compound	space group	system	expt.	method	remark	result
tetragonal La1 Mn1 P1 S1	P4/nmm	-	-	DFT (PBEsol)	-	density of electronic states g(E) within roughly 0.2 eV on either side of the Fermi level 0.523 states/eV per atom; spin polarisation in the vicinity of the Fermi level -2.09 %; largest local magnetic moment (spin contribution) 1.611 μB
hexagonal magnesium sulphide	P6_3mc	+1% biaxial strain in the (0001) plane	unstrained MgS (Fm-3m): volume = 17.61 Å³/atom (diffraction)	DFT (PBEsol)	-	volume 23 Å3/atom
hexagonal Ge2Bi2Te5	-	-0.5% biaxial strain in the (0001) plane	-	HSE06@PBE	-	calculated VBM–CBM gap 1.0 eV
rock-salt LaS	Fm-3m	-	-	DFT-LDA	-	density of electronic states g(E) within roughly 0.2 eV on either side of the Fermi level 0.461 states/eV per atom; average electron speed at the Fermi level 8.710 10⁵ m/s
rhombohedral Co3 Pd1	R-3m	-1% biaxial strain in the (0001) plane	-	EAM (force field)	-	E_strained − E_unstrained 2.503 meV per atom; half-trace of the in-plane stress tensor (compression negative) -3.331 GPa
cubic ordered Rb0.75Na0.25LiS	P-43m	-	-	DFT-LDA	-	orientationally averaged effective hole mass (harmonic average) 2.307 m0
orthorhombic Hf2 Nb1 O8 Zr1	Pmm2	-1% biaxial strain in the (001) plane	-	DFT (PBEsol)	-	volume 11 Å3/atom
monoclinic zinc metasilicate	C2/m	+1% uniaxial strain along [010]	-	PBE0@PBE	-	calculated minimum direct band gap 5.353 eV
hexagonal molybdenum ditelluride	-	at 0.5 GPa	-	DFT (PBEsol)	-	electron effective mass 0.47 m0
ZrS2	P63/mmc	-	-	TPSS	doubtful	density of electronic states g(E) within roughly 0.2 eV on either side of the Fermi level 0.164 states/eV per atom
orthorhombic O2 Pb1 S1 Ti1	Pmm2	-	-	LAK	doubtful: it relaxed to a cell whose proportions differ from the given one's by over 8%	volume 18 Å3/atom
hexagonal Cl1 K4 P1	P-6m2	-	-	DFT (PBE)	-	volume 33 Å3/atom
tetragonal Au1 In3	I4/mmm	-	-	DFT (PBE)	-	density of electronic states g(E) within roughly 0.2 eV on either side of the Fermi level 0.413 states/eV per atom; average electron speed at the Fermi level 12.73 10⁵ m/s
orthorhombic Hf1 O4 Sn1	Cmmm	-	-	HSE06@PBE	-	calculated VBM–CBM gap 3.9 eV
PbSb2O6-type strontium metaantimonate	-	+1.5% biaxial strain in the (0001) plane	-	CHGNet 0.3.0 (machine-learned potential)	-	E_strained − E_unstrained 4.083 meV per atom; half-trace of the in-plane stress tensor (compression negative) 2.804 GPa
triclinic Ge1 Mn3 O8 Sn3	P1	-	-	PBE+U	-	volume 19 Å3/atom
Y2O2Se	P-3m1	+2% uniaxial strain along [0001]	-	HSE06@PBE	-	calculated minimum direct band gap 3.200 eV
Al5ZnO8	F-43m	on the lattice of Fe5ZnO8	-	DFT (PBEsol)	-	mean NN distance 1.953 Å; d_avg (Al site to first-shell neighbours) 1.977 Å
SrAl2ZrO6	P4/mmm	-	-	MACE-MPA-0+D3(BJ) (machine-learned potential)	-	minimum optical phonon frequency ω_min at the Γ point (imaginary modes negative) -205.7 cm-1
rhombohedral C5 Ti4 W1	R-3m	+0.8% biaxial strain in the (0001) plane	-	DFT (PBE)	-	density of electronic states g(E) within roughly 0.2 eV on either side of the Fermi level 0.259 states/eV per atom; E_strained − E_unstrained 2.281 meV per atom; half-trace of the in-plane stress tensor (compression negative) 4.501 GPa
trigonal Fe1 K1 O8 W2	P-3m1	-	-	PBE+U	-	unit-cell parameter a 5.812 Å; c lattice constant 7.302 Å
monoclinic ordered Hf0.5Zr0.5S2	P2/m	-	-	GW (G₀W₀@PBE)	-	calculated minimum direct band gap 1.724 eV
LaLuAl2O6	I-42m	-	-	SevenNet-l3i5 (machine-learned potential)	without LO-TO splitting	top zone-centre optical mode 726 cm-1
tetragonal Ag1 In2 Ni3	I4mm	-	-	SevenNet-0 (machine-learned potential)	-	incompressibility 109 GPa